Simulation summary

## cubic IrPtCuGa in #216
PET-OMAD-S (machine-learned potential) results
average volume per atom: 13 A^3/atom

## BaLa2Ga3 in P4/mmm
HSE06 results
average volume per atom: 29 A^3/atom

## rhombohedral CdO in #160
PET-OMAD-S (machine-learned potential) results
average volume per atom: 16 A^3/atom
experiment: CdO (Fm-3m): volume = 12.94 Å³/atom (diffraction)

## orthorhombic YAuAg in #63
PBEsol results
average volume per atom: 21 A^3/atom

## triclinic Sn3As2Se5S in #1
PET-OMat-S (machine-learned potential) results
average volume per atom: 29 A^3/atom

## KMg2Cd2Bi3 in R-3m
HISS results
average volume per atom: 33 A^3/atom

## monoclinic TlMgInI2Br4 in #5
HSE06 results
average volume per atom: 37 A^3/atom

## hexagonal Cu3Sn in #194, (11-20)-plane biaxial strain: +1.5%
r²SCAN results
average volume per atom: 14 A^3/atom
experiment: unstrained Cu3Sn (Cmcm): volume = 14.29 Å³/atom (293 K, diffraction)

## C15 TiCr2
HSEsol results
average volume per atom: 13 A^3/atom
experiment: TiCr2 (P63/mmc): volume = 14.05 Å³/atom (diffraction)

## monoclinic La2Se2Po in #12
PET-MAD-S 1.6+D3(BJ) (machine-learned potential) results
average volume per atom: 33 A^3/atom

## trigonal CoPd2Si6 in #164
TM results
average volume per atom: 14 A^3/atom

## tetragonal GaP in #136
GFN1-xTB (tight binding) results
average volume per atom: 24 A^3/atom
experiment: GaP (F-43m): volume = 20.24 Å³/atom (diffraction)

## orthorhombic CaMg2CdO4 in #65, (001)-plane biaxial strain: +3%
PET-OMat-S (machine-learned potential) results
average volume per atom: 13 A^3/atom

## rhombohedral SrNiCu2 in #166
mBEEF results
average volume per atom: 19 A^3/atom

## monoclinic ZnHg5Se2Te4 in #8, external pressure of 2 GPa
PBEsol results
average volume per atom: 30 A^3/atom

## monoclinic CuSnSeS2 in #12
rVV10 results
average volume per atom: 24 A^3/atom